Simulation summary

With vdW-DF-cx, we obtain for TiMo (Pm-3m, no. 221) an average volume per atom of 15.3 Å^3/atom.

Calculations on VSnS4 (P2/m, no. 10) (+1.5% (100) biaxial strain) with PBE+D3(BJ) (remark: not the ground state) yield an average volume per atom of 19.8 Å^3/atom.

Calculations on W3NbO8 (P2/m, no. 10) with r2SCAN yield an average volume per atom of 11.2 Å^3/atom.

With MACE-MPA-0 (machine-learned potential), we obtain for HfWO4 (Pc) (-1.5% biaxial strain in the (100) plane) an average volume per atom of 11.7 Å^3/atom.

With SevenNet-l3i5 (machine-learned potential), we obtain for Hg4Se3Te (P3m1, no. 156) an average volume per atom of 32.5 Å^3/atom.

Calculations on Ti3Ni3Al2 (Pm) (+2% uniaxial strain along [001]) with PET-OMat-S (machine-learned potential) yield an average volume per atom of 13.9 Å^3/atom.

With LDA, we obtain for Zn2SeTe (P3m1, no. 156) (-0.75% (11-20) biaxial strain) an average volume per atom of 24.3 Å^3/atom.

Calculations on cubic strontium stannate with PBE yield an average volume per atom of 13.9 Å^3/atom. In the lab, SrSnO3 (Pnma) shows a volume of 13.07 Å³/atom (diffraction).

With PBEsol, we obtain for Sr2InVS6 (Pmm2, no. 25) (2 GPa) an average volume per atom of 22.9 Å^3/atom.

Calculations on YPb2Ge2 (P-3m1, no. 164) with revPBE yield an average volume per atom of 29.8 Å^3/atom.

Calculations on In3P2As (P3m1, no. 156) (-1.5% (0001) biaxial strain) with GFN1-xTB (tight binding) yield an average volume per atom of 26.6 Å^3/atom.

Calculations on face-centered cubic palladium with PBEsol yield an average volume per atom of 14.5 Å^3/atom. When it is measured, the volume is 14.75 Å³/atom (diffraction).

With MACE-MPA-0+D3(BJ) (machine-learned potential), we obtain for WMo3Se3S3Te2 (Pm, no. 6) an average volume per atom of 20.7 Å^3/atom.

With PET-MAD-S 1.6 (machine-learned potential), we obtain for BaZrO2 (R3m, no. 160) (-3% [0001] uniaxial strain) an average volume per atom of 19.7 Å^3/atom.

Calculations on Rh5CoAl6 (Cmmm, no. 65) with r2SCAN yield an average volume per atom of 12.9 Å^3/atom.

With LDA, we obtain for Al4SeS3 (P3m1) an average volume per atom of 21.6 Å^3/atom.

Calculations on SnSi3C2Ge2 (Cmm2, no. 35) with r2SCAN yield an average volume per atom of 16.3 Å^3/atom.

With PBEsol, we obtain for Al4O5 (Cmcm) (at 5 GPa) an average volume per atom of 9.9 Å^3/atom.

Calculations on Zn4S2SeTe (Pmm2) (-3% biaxial strain in the (010) plane) with MACE-MPA-0 (machine-learned potential) yield an average volume per atom of 22.5 Å^3/atom.

Calculations on BaSnO2S (P4/mmm, no. 123) (2 GPa) with PBE+D3 yield an average volume per atom of 18.2 Å^3/atom.

Calculations on cubic BaPbO3 (Pm-3m) with r2SCAN yield an average volume per atom of 15.9 Å^3/atom. When BaPbO3 (C2/m) is measured, the volume is 15.47 Å³/atom (diffraction).

Calculations on Fe2InO4 (R-3m) (spins ferromagnetic) with rSCAN yield an average volume per atom of 11.8 Å^3/atom.

With PBEsol, we obtain for ringwoodite (magnesium orthosilicate) an average volume per atom of 9.5 Å^3/atom. In the lab, it shows a volume of 9.36 Å³/atom (diffraction).

With PBEsol, we obtain for HfTiO4 (Pc) an average volume per atom of 11.4 Å^3/atom.